## HfZr2Pt4Ge4 [Immm], constrained to the HfZr2Ni4Ge4 lattice
HISS results
density of states within about 0.4 eV of the Fermi level: 0.162 states/eV per atom

## InBi [Fm-3m]
rSCAN results
volume: 31 Å³/atom
experiment: InBi (P4/nmm): volume = 29.88 Å³/atom (diffraction)

## Cd2HgS2Te [Imm2]
vdW-DF results
calculated band gap: 0.3 eV

## CBrN [Imm2]
rVV10 results
remark: without LO-TO splitting
highest zone-center phonon frequency: 2163 cm-1
experiment: CBrN (Pmmn): highest zone-centre phonon = 2190 cm⁻¹ (polycrystal, 78 K, Raman)